Compound  Space group  System  Functional  Remark  Result  experiment
Cr2V3  I4/mmm  copper-on-chromium substitution, substitution level 1/10  r²SCAN+rVV10  -  density of states N(E) averaged over approximately E_F ± 0.4 eV 0.927 states/eV per atom  -
In7Au2Ba3  R-3m  -  DFT-HSE06  -  density of states N(E) averaged over approximately E_F ± 0.4 eV 0.424 states/eV per atom  -
PbNa2GeCl6  R3  -  PET-OMAD-S (machine-learned potential)  -  C44 8.46 GPa; highest zone-center phonon frequency of the computed cell 240.0 cm^-1; Poisson's ratio (Voigt–Reuss–Hill average) 0.330; aggregate compressional wave velocity V_P 2.764 km/s; transverse sound velocity v_t of the polycrystalline aggregate 1.393 km/s; Debye temperature (elastic) 155.1 K  -
Co2FeTi3  P4/mmm  -  r²SCAN+rVV10  doubtful  net spin moment 0.30 Bohr magnetons per atom  -
HfSe3  P21/m  lead-on-selenium substitution (site 2 of 3), substitution level 1/24  optB86b-vdW  doubtful: it includes the strain energy of another functional's geometry  substitutional energy -0.01 eV  -
SeS  P1  antimony-on-selenium substitution (site 1 of 3), substitution level 1/12  MS0  doubtful  total spin magnetic moment of the cell 1 μB  -
Ga  Cmcm  (110) surface, 10.5 Å film  DFT (LDA)  -  work function φ 4.22 eV  Ga (Cmce): work function = 4.2 eV
Al2Fe3W2  R3m  nickel-on-iron substitution (site 1 of 3), substitution level 1/12  DFT-PBEsol  doubtful  total spin magnetic moment of the cell 0.458 μB; largest atomic spin magnetic moment 0.078 μB  -
CuPd2Mg  P4/mmm  neutral boron interstitial, periodic cell with 32 atoms  DFT-HSE06  -  density of states N(E) averaged over approximately E_F ± 0.4 eV 0.197 states/eV per atom  -
Ag3Au  I4/mmm  -  DFT-PBEsol  doubtful  density of states N(E) averaged over approximately E_F ± 0.4 eV 0.267 states/eV per atom  -
CdGaSbSe  R3m  (11-20) surface, 6.5 Å film  DFT-HSE06  -  theoretical minimum direct band gap 1.682 eV  -
(110) Pd2ScY surface  Fm-3m  7.1 Å thick film  DFT-PBEsol  -  work function φ 3.52 eV  -
BiCdKCl6  P312  -  DFT-r2SCAN  -  volume per atom 31.5 Å^3/atom  -
(110) CuMg4O5 surface  I4/mmm  4.2 Å thick film  DFT-PBEsol  doubtful  work function φ 4.13 eV  -
FeZr10Sb5  C2  scandium-on-zirconium substitution (6-fold site), substitution level 1/20  DFT-HSE06  -  density of states N(E) averaged over approximately E_F ± 0.4 eV 0.499 states/eV per atom; largest atomic spin magnetic moment 3.195 μB  -
Ta2Nb2CN3  P-3m1  (11-20) surface, 4.6 Å film  DFT-PBEsol  -  density of states N(E) averaged over approximately E_F ± 0.2 eV 0.644 states/eV per atom  -